When cubic intermetallic MnPd2In in Fm-3m (at 5 GPa) is calculated with TPSS, the V/N is 15.5 A^3/atom.
When HfIrAgSn in I-4m2 is calculated with DFT (PBEsol), the lowest q = 0 optical phonon frequency ν_opt (minus sign if imaginary) is 92.99 1/cm.
We ran evGW@r2SCAN on B3NP2 in Imm2 and found that its calculated E_gap is 1.75 eV.
We ran DFT (r2SCAN) on hexagonal intermetallic ZrNi2In3 in P6/mmm and found that its ρλ figure of merit for c-axis transport is 17.09 10⁻¹⁶ Ω m².
When rhombohedral TaW2B6 (tantalum tungsten boride) in R-3m (-1.5% uniaxial strain along [11-20], other dimensions held) is calculated with DFT (r2SCAN), the DOS within ~0.2 eV of EF is 0.282 states/eV per atom, the energy relative to the unstrained structure is 3.860 meV per atom and the uniaxial stress (+ tensile, − compressive) is -9.725 GPa.
When tetragonal intermetallic V2Ni5Pd in I4/mmm is calculated with r2SCAN+rVV10, the formation enthalpy is -0.13 eV atom⁻¹.
When rhombohedral InGaAl2O6 (indium gallium aluminum oxide) in R-3 (-0.5% uniaxial strain along [0001]) is calculated with DFT (r2SCAN), the mean transverse normal strain is 0.075 %.
When AlSbF6 in C2/m is calculated with DFT (PBEsol) (remark: without LO-TO splitting), the highest optical phonon frequency at Γ is 600 1/cm.
We ran hybrid DFT (HSE06) on reidite (ZrSiO4) in I41/a (at 10 GPa) and found that its calculated E_gap is 6.12 eV. Measurements on ZrSiO4 (phase not stated) at ambient pressure find a band gap of 6.5 eV.
When hexagonal ordered Mg0.5Zn0.5O in P-6m2 (+1.6% uniaxial strain along [1-100]) is calculated with DFT-LDA, the calculated E_gap is 1.39 eV. When Mg0.5Zn0.5O (alloy) is measured, the band gap is 4.5 eV (film).
We ran DFT-LDA on cubic ZrIrSb (zirconium iridium antimonide) in F-43m and found that its C44 is 80.74 GPa, its Poisson's ratio (Voigt–Reuss–Hill average) is 0.306, its longitudinal sound speed in the polycrystalline material is 4.991 km/s, its polycrystalline transverse sound velocity is 2.638 km/s and its Debye temperature from elastic constants is 322.4 K. In experiments on it, the longitudinal speed of sound is 4.479 km/s (polycrystal, 97% dense, 295 K, ultrasonic measurement), the transverse speed of sound is 2.486 km/s (polycrystal, 97% dense, 295 K, ultrasonic measurement) and the Debye temperature is 297 K (polycrystal, 97% dense, from elastic constants, from ultrasonic sound speeds).
We ran hybrid DFT (HSE06) on tetragonal intermetallic LiIn3 in I4/mmm and found that its formation enthalpy is -0.17 eV atom⁻¹.
We ran hybrid DFT (HSE06) on rhombohedral CdPbS2 (cadmium lead sulfide) in R3m and found that its V/N is 30.0 A^3/atom.
When orthorhombic CrIrSe (chromium iridium selenide) in Cmcm (on the lattice of CrIrTe) is calculated with r2SCAN+D3(BJ), the DOS within ~0.2 eV of EF is 0.383 states/eV per atom.
When hcp Cd in P63/mmc (at 3 GPa) is calculated with SOGGA, the V/N is 19.8 A^3/atom. In the lab, Cd (P63/mmc) at ambient pressure shows a volume of 21.59 Å³/atom (diffraction).
We ran PET-OMat-S+D3(BJ) (machine-learned potential) on monoclinic Mg2CdI6 (magnesium cadmium iodide) in C2/m and found that its V/N is 34.4 A^3/atom.
When Tl2AsF5 in I4mm is calculated with DFT (r2SCAN), the harmonic mean of the directional hole effective masses is 4.189 m₀.
We ran hybrid DFT (HSE06) on orthorhombic intermetallic VRh in Cmmm and found that its formation enthalpy is -0.58 eV atom⁻¹.
We ran r2SCANh on monoclinic Pb2Sn2HgSe5 (lead tin mercury selenide) in Cm (on the lattice of Pb2Sn2HgS5) and found that its calculated E_gap is 0.62 eV.
When Sr3La2O5Te in P4/mmm is calculated with DFT-LDA, the calculated E_gap is 0.33 eV.
When Ti2V3Mn in R-3m is calculated with DFT (r2SCAN), the DOS within ~0.2 eV of EF is 1.196 states/eV per atom.
When V3P in Pm-3n is calculated with PET-MAD-S 1.6 (machine-learned potential), the formation enthalpy is -0.72 eV atom⁻¹.
We ran DFT (r2SCAN) on BaAl2Se4 in I422 and found that its formation enthalpy is -1.52 eV atom⁻¹.
We ran GFN1-xTB (tight binding) on tetragonal ordered BeSe0.5Te0.5 in I-42d (+1.5% biaxial strain in the (100) plane) and found that its V/N is 19.6 A^3/atom.
When TaFeNiAl in F-43m is calculated with DFT (PBEsol), the V/N is 12.9 A^3/atom.
When orthorhombic CaCdCu4O6 (calcium cadmium copper oxide) in Pmm2 is calculated with BEEF-vdW, the DOS within ~0.4 eV of EF is 0.323 states/eV per atom and the mixing energy relative to CaCu2O3 and CdCu2O3 in the Pmmn structure is 1.675 meV per atom.
We ran DFT (PBEsol) on rhombohedral In4Al3As2Sb5 in R3m (+2% uniaxial strain along [0001]) (remark: without LO-TO splitting) and found that its highest optical phonon frequency at Γ is 335 1/cm.
When cubic intermetallic Mn2CoSn in F-43m is calculated with MACE-MPA-0 (machine-learned potential), the lowest q = 0 optical phonon frequency ν_opt (minus sign if imaginary) is 151.2 1/cm.
When monoclinic Cs4H4Se3S in Cm is calculated with DFT (PBEsol), the harmonic mean of the directional hole effective masses is 0.943 m₀, the highest Gamma-point phonon wavenumber of the calculated cell is 2568 1/cm and the mixing energy relative to CsHS and CsHSe in the P21/m structure is 1.471 meV per atom.
We ran SevenNet-l3i5 (machine-learned potential) on rhombohedral In3Al2Sb2As3 in R3m and found that its V/N is 29.8 A^3/atom.
When orthorhombic intermetallic Sc4LiCu in Cmmm is calculated with DFT (r2SCAN), the formation enthalpy is -0.02 eV atom⁻¹.
When Y2PtAg in Fm-3m is calculated with PET-OMAD-S (machine-learned potential), the V/N is 21.4 A^3/atom.